Calculated properties

Q: What does r2SCAN give for hexagonal Ni₂NbSb (space group #194)?
A: The volume is 14.9 Å³/atom.

Q: What does r2SCAN+rVV10 give for monoclinic Y₆SbTe₂Se₃ (space group #12)?
A: The Fermi-level DOS including spin-orbit effects is 0.39 per eV per atom.

Task: estimate the r2SCAN + SOC result for tetragonal GeSi₂As₄ (space group #121).
Answer: valence-band spin-splitting energy 0.00 meV, SOC-induced conduction-band spin splitting 0.00 meV and spin-splitting strength α in the conduction band 0.11 eV Å

Q: What does r2SCAN+rVV10 give for tetragonal NaGa₂Br₃ (space group #139)?
A: The volume is 28.6 Å³/atom.

Q: What does r2SCAN+rVV10 give for hexagonal Y₆IrSb₂ (space group #189)?
A: The mean Bader atomic volume of yttrium is 19.4 Å^3, the mean Bader atomic volume of iridium is 42.2 Å^3 and the mean Bader atomic volume of antimony is 42.5 Å^3.

Q: What does r2SCAN give for Zr3Ni8In (space group R3m)?
A: The closest Ni–Ni contact distance is 2.41 Å, the nearest-neighbour Zr–Ni distance is 2.78 Å and the nearest-neighbour Ni–In distance is 2.83 Å.

Task: estimate the r2SCAN result for orthorhombic CaPtInSn (space group #38).
Answer: volume 22.6 Å³/atom

Q: What does r2SCAN give for tetragonal YPd₉Ag₂ (space group #123)?
A: The mean Bader effective charge Q_B of Y is 1.74 e, the mean Bader effective charge Q_B of Pd is -0.23 e and the mean Bader effective charge Q_B of Ag is 0.17 e.

Q: What does r2SCAN+U give for triclinic Sr₂CoOsO₆ (space group #2)?
A: The strontium electric field gradient (V_zz) is -2.29 ×10²¹ V/m², the η of the EFG at Sr is 0.94, the Sr quadrupolar coupling magnitude is 16.9 MHz, the highest-frequency Sr NQR line is 2.60 MHz, the cobalt electric field gradient (V_zz) is 9.31 ×10²¹ V/m² and the η of the EFG at Co is 0.32.

Task: estimate the r2SCAN+rVV10 result for orthorhombic SrLaAgSeS₂ (space group #63).
Answer: mean Bader effective charge Q_B of Ag 0.15 e, mean Bader effective charge Q_B of Sr 1.56 e, mean Bader effective charge Q_B of La 1.87 e, mean Bader effective charge Q_B of Se -1.11 e and mean Bader effective charge Q_B of S -1.23 e

Q: What does r2SCAN give for monoclinic ZrAs₂O₇ (space group #14)?
A: The compression modulus is 16 GPa.

Task: estimate the r2SCAN+U result for monoclinic KMnF₄ (space group #14).
Answer: volume 14.2 Å³/atom
As measured, it has a volume of 14.23 Å³/atom (diffraction).